{"compound": "BaMgTe₂", "space_group": "P4/mmm, #123", "method": "TPSSh", "atomic volume [Å³ per atom]": 36.5}
{"compound": "RuFe₃Cd₄", "space_group": "P4/mmm, #123", "method": "HSE06", "remark": "doubtful: the cell isn't fully relaxed", "atomic volume [Å³ per atom]": 17.1}
{"compound": "delafossite PdCoO₂", "method": "r2SCAN", "atomic volume [Å³ per atom]": 10.2}
{"compound": "Ag₂CdSiS₃Te", "space_group": "Cm, #8", "method": "PBEsol", "atomic volume [Å³ per atom]": 23.4}
{"compound": "ordered W₀.₂₅Mo₀.₇₅Se₂", "space_group": "P6̄m2, #187", "method": "rev-vdW-DF2", "atomic volume [Å³ per atom]": 20.5}
{"compound": "scandium antimonide (ScSb)", "space_group": "P6₃/mmc, #194", "system": "input structure: wurtzite (B4)", "method": "HISS", "atomic volume [Å³ per atom]": 31.4, "lab value": "ScSb (Fm-3m): volume 25.05 Å³/atom (diffraction)"}
{"compound": "AuAg₄CuSn₄", "space_group": "Pm, #6", "system": "biaxially strained by -2% in the (001) plane", "method": "MACE-MPA-0 (machine-learned potential)", "atomic volume [Å³ per atom]": 21.8}
{"compound": "Hf2Sn3Se10", "space_group": "C2/m", "system": "+0.75% biaxial strain in the (001) plane", "method": "rev-vdW-DF2", "atomic volume [Å³ per atom]": 26.2}
{"compound": "MgZnSc4Se8", "space_group": "F-43m", "system": "+1% biaxial strain in the (001) plane", "method": "PBEsol", "atomic volume [Å³ per atom]": 23.9}
{"compound": "Cd₃Zn₄SSe₆", "space_group": "Cm, #8", "system": "[010] axis strained uniaxially by -0.75%", "method": "Stillinger-Weber (force field)", "atomic volume [Å³ per atom]": 24.3}
{"compound": "Ta₃Ru₄Cu", "space_group": "Pmmm, #47", "system": "[001] axis strained uniaxially by +2%", "method": "r2SCAN", "atomic volume [Å³ per atom]": 15.2}
{"compound": "SnP₂", "space_group": "Pa3̄, #205", "method": "SevenNet-0 (machine-learned potential)", "atomic volume [Å³ per atom]": 21.7}
{"compound": "Fe3Co6Ni2Pd4", "space_group": "Cm", "system": "Cm order with 67% unlike pairs", "method": "r2SCAN", "atomic volume [Å³ per atom]": 12.3}
{"compound": "C₅H₆N₂O₄", "space_group": "P1̄, #2", "system": "under an applied pressure of 3 GPa", "method": "HSE06+D3", "atomic volume [Å³ per atom]": 8.3, "lab value": "C5H6N2O4 (P-1) at ambient pressure: volume 9.88 Å³/atom (293 K, diffraction)"}
{"compound": "PbGe7SeTe7", "space_group": "Cm", "method": "PET-OMat-S (machine-learned potential)", "atomic volume [Å³ per atom]": 29.0}
{"compound": "Sc2SeTe2", "space_group": "R-3m", "system": "+0.8% biaxial strain in the (0001) plane", "method": "LDA", "atomic volume [Å³ per atom]": 25.7}
{"compound": "Fe₃CoPdMn", "space_group": "P3m1, #156", "method": "PBEsol", "atomic volume [Å³ per atom]": 11.9}
{"compound": "Nb₂SSeTe₂", "space_group": "P3m1, #156", "system": "biaxially strained by +0.5% in the (0001) plane", "method": "r2SCAN+rVV10", "atomic volume [Å³ per atom]": 24.5}
{"compound": "C9H8ClNO3", "space_group": "P-1", "system": "at 1.5 GPa", "method": "r2SCAN+D3(BJ)", "remark": "doubtful: the cell isn't fully relaxed", "atomic volume [Å³ per atom]": 9.5, "lab value": "C9H8ClNO3 (P-1) at ambient pressure: volume 10.76 Å³/atom (120 K, diffraction)"}
{"compound": "MnPd₂Al₄", "space_group": "R3̄m, #166", "system": "NM calculation", "method": "PBEsol", "atomic volume [Å³ per atom]": 14.6}
{"compound": "Cu₂AgIn₄", "space_group": "R3̄m, #166", "method": "HSE06", "atomic volume [Å³ per atom]": 21.2}
{"compound": "GaB₄As₃PSb", "space_group": "P1, #1", "system": "under an applied pressure of 6 GPa", "method": "PET-OMat-S (machine-learned potential)", "atomic volume [Å³ per atom]": 15.2}
{"compound": "ordered GaTe₀.₅S₀.₅", "space_group": "P6̄m2, #187", "system": "ordered, space group P3m1, 0% unlike pairs", "method": "rev-vdW-DF2", "atomic volume [Å³ per atom]": 26.1}
{"compound": "Cs₂H₂SSe", "space_group": "P1̄, #2", "method": "WC", "atomic volume [Å³ per atom]": 30.7}